Calculated properties

Compound, Space group, System, Theory, Remark, Computed energy band gap [eV], lab value
PdNi2Ge2, #6, -, HSE06, -, 0.00, -
STO(10-11), #148, 4.4 Å film, HSE06, -, 4.73, bulk SrTiO3 (Pm-3m): band gap = 3.2 eV (298 K)
MoCoGe, Pnma, "(001) surface, 6.9 Å film", r2SCAN+rVV10, -, 0.00, -
Cd3Zn2SeTe4, #44, -, HISS, -, 1.89, -
CsH2N(110), #11, 9.6 Å film, HSE06, -, 2.78, -
germanium monoselenide, #166, -, HSE06, -, 0.22, "GeSe (Pnma): band gap = 1.13 eV (single crystal, room-temperature absorption)"
YAlCO(11-20), #166, 8.6 Å film, HSE06, -, 1.50, -
Yb6O6SeS2, #162, -, M11, 4f levels left out, 8.21, -
CaCoNiSi2(100), #119, 7.7 Å film, optB86b-vdW, -, 0.00, -
AgSnBi(100), #107, 5.0 Å film, HSE06, -, 0.00, -
MgSO4, F-43m, -, PBEsol, -, 5.43, -
CaTlBr3, #11, -, HISS+SOC, -, 4.58, -
FeCo6Ga3(010), #11, 6.0 Å film, HSE06, -, 0.00, -
Hf4ZrSe10, C2/m, "sheet, 1 layer", GW (G0W0 from r2SCAN), -, 1.87, -
cobalt phosphoselenide, #198, -, HSE06, -, 1.66, -
ZrNiSi, Imm2, -, HSE06, -, 0.00, -